PbAl [No. 123] by EAM (force field) => volume per atom 25 Å^3/atom
K2NiF4-type strontium orthotitanate, biaxial ε_∥ = -3%, (001) plane by WC => volume per atom 13 Å^3/atom [observed: unstrained Sr2TiO4 (I4/mmm): volume 13.58 Å³/atom (diffraction)]
W2RhTa [No. 123] by DFT-PBEsol (remark: doubtful: the cell is unstable against strain in DFT) => elastic stiffness constant C11 271.5 GPa, elastic stiffness constant C12 371.0 GPa, elastic stiffness constant C13 230.2 GPa, elastic stiffness constant C33 320.4 GPa, elastic stiffness constant C44 93.68 GPa
ordered Sc0.75In0.25N [No. 139] by DFT-PBEsol => elastic stiffness constant C33 361.8 GPa, elastic stiffness constant C44 150.2 GPa, ν_VRH 0.222, isotropic aggregate V_P 8.410 km/s, isotropic aggregate V_S 5.027 km/s, Debye temperature Θ_D from the average sound velocity 732.6 K
TaWMoRu [F-43m] by vdW-DF-cx => volume per atom 16 Å^3/atom
cadmium cyanamide [No. 166] by GW (G0W0 from PBEsol) => theoretical minimum vertical band gap 3.693 eV
Hf [Fm-3m] by DFT-PBEsol => bulk elastic modulus 109 GPa [observed: Hf (hcp, P63/mmc): bulk modulus 108 GPa]
AlCuTi2 [No. 123] by vdW-DF => volume per atom 16 Å^3/atom
GaAlN2 [I-42d] by DFT-PBEsol => volume per atom 11 Å^3/atom
AlBaGeH [No. 156] by DFT-PBEsol => m_e* 0.26 m_e
AlB2-type molybdenum diboride by DFT-PBEsol => Debye temperature Θ_D from the average sound velocity 780.7 K [observed: MoB2 (phase not stated): Debye temperature 534 K (calorimetric, low temperature, acoustic modes only convention, low-temperature heat capacity)]
RbYTe2 [R-3m] by DFT-PBEsol => m_e* 0.45 m_e
3C-silicon carbide [No. 216], biaxial ε_∥ = +3%, (110) plane by DFT-PBE => hole conductivity effective mass (directional harmonic mean) 0.501 m_e [observed: unstrained SiC (3C, F-43m): hole mass 0.45 m_e]
AlB2-type titanium diboride, biaxial ε_∥ = -1.5%, (0001) plane by DFT-PBEsol => density of states within about 0.2 eV of the Fermi energy 0.124 states/eV per atom, directionally averaged bare plasma frequency 3.856 eV, Drude plasma frequency for light polarized in the basal plane 3.965 eV, Drude plasma frequency for light polarized along c 3.630 eV, ρ × λ (directional average) 21.87 10⁻¹⁶ Ω m², (ρλ)_ab 20.03 10⁻¹⁶ Ω m²
hexagonal graphite (carbon), under uniaxial strain of -4.5% in the [11-20] direction by GFN1-xTB (tight binding) => strain energy E_s 61.96 meV/atom, σ (uniaxial, tension positive) -53.13 GPa
BaMg2Sb2 [P-3m1] by DFT (LDA) => E_f -0.8 eV per atom
full-Heusler AlRu2Ti by WC (remark: doubtful: the average over energy may be far from the value at the Fermi level itself, and can even change the other way) => density of states within about 0.2 eV of the Fermi energy 0.908 states/eV per atom
RbO3Br [No. 160], biaxial ε_∥ = -1%, (0001) plane by WC => strain energy E_s 0.523 meV/atom, average in-plane normal stress (+ tensile, − compressive) -0.458 GPa
ordered Sc0.5Ga0.5N [No. 166], lattice fixed to that of ScInN2 by DFT-PBEsol => theoretical band-gap energy 1.4 eV
sphalerite-type cadmium telluride, -1.5% biaxial strain parallel to (110), zero out-of-plane strain by PBEsol+D3 => hole conductivity effective mass (directional harmonic mean) 0.137 m_e [observed: unstrained CdTe (F-43m): hole mass 0.72 m_e]
Al2W3Ta3 [No. 155] by DFT-PBEsol => density of states within about 0.2 eV of the Fermi energy 0.839 states/eV per atom, G_VRH 101.7 GPa, VRH-averaged elastic modulus E 265.1 GPa, elastic stiffness constant C11 354.8 GPa, elastic stiffness constant C12 145.8 GPa, elastic stiffness constant C13 170.2 GPa
argutite (germanium dioxide), biaxial ε_∥ = +0.5%, (001) plane by PBEsol on HSE06 bands + spin-orbit coupling => 300 K electron mobility averaged over x, y and z 385.9 cm²/(V s), mean mobility of electrons parallel to the strained plane at room temperature 340.1 cm²/(V s), electron drift mobility at room temperature, perpendicular to the strain plane 477.6 cm²/(V s)
face-centered cubic iridium, under uniaxial strain of +3.6% in the [001] direction by GFN1-xTB (tight binding) => strain energy E_s 16.91 meV/atom, σ (uniaxial, tension positive) 8.891 GPa
rocksalt zirconium nitride by LDA+SOC => theoretical band-gap energy 0.0 eV [observed: band gap 0 eV (a metal, no gap)]
ScZrN2 [No. 123] by PET-OMAD-S (machine-learned potential) => volume per atom 11 Å^3/atom
purple plague (AuAl2) [Fm-3m], at 10 GPa by DFT-r2SCAN => electron-phonon coupling strength λ 0.318, 300 K electron mean free path 20.41 nm
Zn2SO [P-4m2] by DFT (LDA) => volume per atom 15 Å^3/atom
TiNbCN [No. 156] by DFT-PBEsol => density of states within about 0.2 eV of the Fermi energy 0.737 states/eV per atom, Fermi velocity averaged over the Fermi surface 2.504 10⁵ m/s, G_VRH 117.7 GPa, VRH-averaged elastic modulus E 309.3 GPa, elastic stiffness constant C11 499.4 GPa, elastic stiffness constant C12 174.3 GPa [observed: TiNbCN (alloy, Fm-3m): Young's modulus 460 GPa (sound velocity)]
MgHg2S3 [I-4m2] by PET-OMAD-S (machine-learned potential) => volume per atom 24 Å^3/atom
Pd [Fm-3m], +0.75% biaxial strain in the (001) plane by EAM (force field) => strain energy E_s 0.714 meV/atom, average in-plane normal stress (+ tensile, − compressive) 1.004 GPa
BaAgAs [No. 187] by MS2 => volume per atom 28 Å^3/atom [observed: BaAgAs (P63/mmc): volume 27.32 Å³/atom (diffraction)]
ZnHg3Se4 [P-43m] by Stillinger-Weber (force field) => mixing energy relative to ZnSe and HgSe in the F-43m structure 8.876 meV/atom